Ba2YbTaO6 (Fm-3m): calculated and measured properties

### Lattice constant a
| source | value | notes |
|---|---|---|
| experiment | 8.39 Å | diffraction |
| r2SCAN+D4 | 8.384 Å | calculated |
| r²SCAN | 8.383 Å | calculated |
| PBE+D3 | 8.416 Å | calculated |
| HSEsol | 8.327 Å | calculated |
| B3LYP | 8.475 Å | calculated |
| HSE06+D3 | 8.325 Å | calculated |
| PBE0 | 8.396 Å | calculated |
| HSE06 | 8.396 Å | calculated |
| PBE | 8.469 Å | calculated |
| BLYP | 8.559 Å | calculated |
| PBEsol | 8.362 Å | calculated |
| LDA | 8.284 Å | calculated |
| r2SCAN0 | 8.366 Å | calculated |
| r2SCAN+rVV10 | 8.372 Å | calculated |

### Volume
| source | value | notes |
|---|---|---|
| experiment | 14.77 Å³/atom | diffraction |
| PBE | 15.18 Å³/atom | calculated |
| r²SCAN | 14.81 Å³/atom | calculated |
| B3LYP | 15.22 Å³/atom | calculated |
| PBE+D3 | 14.9 Å³/atom | calculated |
| revPBE+D3 | 14.96 Å³/atom | calculated |
| r2SCAN+D3 | 14.69 Å³/atom | calculated |
| HSE06 | 14.8 Å³/atom | calculated |
| r2SCAN0 | 14.64 Å³/atom | calculated |
| r2SCANh | 14.74 Å³/atom | calculated |
| LDA | 14.21 Å³/atom | calculated |
| BLYP | 15.67 Å³/atom | calculated |
| PBE0 | 14.79 Å³/atom | calculated |
| PBEsol | 14.52 Å³/atom | calculated |
| RPBE | 15.62 Å³/atom | calculated |